First-principles data

1. baddeleyite-type TiO2 (space group P21/c), at 8 GPa: GGA-PBEsol volume 9 Å³ per atom [observed: TiO2 (P21/c) at ambient pressure: volume = 8.68 Å³/atom (diffraction)]
2. tetragonal Sn3Se2Te (space group I4/mmm), (100) plane strained biaxially by +1%: PET-MAD-S 1.6 (machine-learned potential) volume 30 Å³ per atom
3. Sr2HfTiO6 (space group Pmm2), -1.5% biaxial strain in the (100) plane: PET-OMat-S (machine-learned potential) volume 13 Å³ per atom
4. Co2NiSi6 (space group I4/mmm), -2% biaxial strain in the (001) plane: GFN1-xTB (tight binding) volume 14 Å³ per atom
5. SrCuOS (space group Pm), -2% uniaxial strain along [100]: MACE-MPA-0 (machine-learned potential) volume 18 Å³ per atom
6. rhombohedral YGdAs2 (space group R-3m): GGA-PBE volume 25 Å³ per atom
7. tetragonal TlAg (space group P4/mmm): PET-OMat-S (machine-learned potential) (remark: doubtful: it relaxed to a cell whose proportions differ from the given one's by over 8%) volume 24 Å³ per atom
8. alpha-elemental tantalum: WC volume 18 Å³ per atom [observed: volume = 18.06 Å³/atom (diffraction)]
9. TaReMo2P4 (space group Pmm2), +2% biaxial strain in the (001) plane: GGA-PBE volume 15 Å³ per atom
10. orthorhombic ZnTi3 (space group Pmm2): GGA-PBE volume 17 Å³ per atom
11. W3Ge2Si4 (space group Cm), +1.5% biaxial strain in the (001) plane: r2SCAN meta-GGA volume 14 Å³ per atom
12. Sc2AlN3 (space group P-3m1): GGA-PBEsol volume 10 Å³ per atom
13. cubic InK3F6 (space group Fm-3m): GGA-PBEsol volume 19 Å³ per atom [observed: InK3F6 (Fd-3): volume = 17.36 Å³/atom (diffraction)]
14. In2Te2S (space group R3m): PBE+D3(BJ) volume 27 Å³ per atom
15. rhombohedral ordered SnS0.5Se0.5 (space group R-3m): r2SCAN+rVV10 volume 25 Å³ per atom
16. monoclinic ordered In0.75Ga0.25P0.25As0.75 (space group Pm), (100) plane strained biaxially by +1.2%: GGA-PBEsol volume 26 Å³ per atom
17. cubic ordered Mg0.5Hg0.5In2S4 (space group F-43m), (110) plane strained biaxially by +4.5%: GGA-PBEsol volume 24 Å³ per atom
18. tetragonal copper(I) orthovanadate (space group I-42m), external pressure of 6 GPa: GGA-PBE volume 11 Å³ per atom
19. orthorhombic ordered Ta0.5Nb0.5N (space group Pmm2), external pressure of 1.5 GPa: GGA-PBEsol volume 11 Å³ per atom
20. LiAg (space group P3m1): PET-OMat-S (machine-learned potential) volume 17 Å³ per atom [observed: LiAg (Pm-3m): volume = 15.90 Å³/atom (diffraction)]
21. tetragonal CsBr2F (space group P4/mmm): PET-MAD-S 1.6 (machine-learned potential) volume 34 Å³ per atom
22. kappa-aluminum(III) oxide: rigid-ion Morse (force field) volume 9 Å³ per atom [observed: volume = 9.03 Å³/atom (diffraction)]
23. hexagonal Co6VTa (space group P-6m2): SevenNet-l3i5 (machine-learned potential) volume 11 Å³ per atom
24. rhombohedral ordered W0.5Mo0.5B2 (space group R-3m), (10-10) plane strained biaxially by -0.75%: GGA-PBEsol volume 9 Å³ per atom
25. AlGaAsP (space group Pmm2), +1.2% biaxial strain in the (010) plane: GFN1-xTB (tight binding) volume 23 Å³ per atom
26. Ge3Si (space group Pmn21), -0.75% uniaxial strain along [001]: GGA-PBEsol volume 22 Å³ per atom
27. monoclinic Al4B4N7As (space group Pm): rVV10 volume 13 Å³ per atom
28. Ga4NAs3 (space group P3m1): GFN1-xTB (tight binding) volume 21 Å³ per atom
29. Na3YCl6 (space group R-3): r2SCAN meta-GGA volume 26 Å³ per atom [observed: Na3YCl6 (P21/c): volume = 25.23 Å³/atom (293 K, diffraction)]
30. tetragonal ordered W0.5Mo0.5Ge0.5Si1.5 (space group P4mm): SevenNet-l3i5 (machine-learned potential) volume 14 Å³ per atom
31. Ba2HgFeS4 (space group P4/mmm), -1% biaxial strain in the (110) plane: SevenNet-l3i5 (machine-learned potential) volume 29 Å³ per atom
32. matlockite-type SrFBr (space group P4/nmm): PBE+D3(BJ) volume 22 Å³ per atom